rhombohedral tricalcium aluminate in #148 by r²SCAN+U ΔSCF, scaled to measurement (remark: in a strongly distorted host) → predicted lowest Ce³⁺ 4f → 5d excitation energy 3.03 eV
orthorhombic Sr<sub>3</sub>Ga<sub>2</sub>N<sub>4</sub> in #52 by PBEsol ΔSCF, scaled to measurement → predicted lowest Ce³⁺ 4f → 5d excitation energy 2.60 eV
orthorhombic BaO<sub>3</sub> in #41 by r²SCAN+U ΔSCF, scaled to measurement → predicted lowest Ce³⁺ 4f → 5d excitation energy 3.09 eV
KGdSiS4 in P21/m by r²SCAN+U ΔSCF, scaled to measurement → predicted lowest Ce³⁺ 4f → 5d excitation energy 2.94 eV
cubic Sr<sub>2</sub>OsH<sub>6</sub> in #225 by r²SCAN+U ΔSCF, scaled to measurement → predicted lowest Ce³⁺ 4f → 5d excitation energy 3.11 eV
monoclinic NaY(PO<sub>4</sub>)F in #12 by r²SCAN+U ΔSCF, scaled to measurement → predicted lowest Ce³⁺ 4f → 5d excitation energy 4.01 eV
CaY2BeO5 in Pna21 by r²SCAN+U ΔSCF, scaled to measurement → predicted lowest Ce³⁺ 4f → 5d excitation energy 2.88 eV
cubic Ba<sub>2</sub>LuSbO<sub>6</sub> in #225 by r²SCAN+U ΔSCF, scaled to measurement → predicted lowest Ce³⁺ 4f → 5d excitation energy 3.20 eV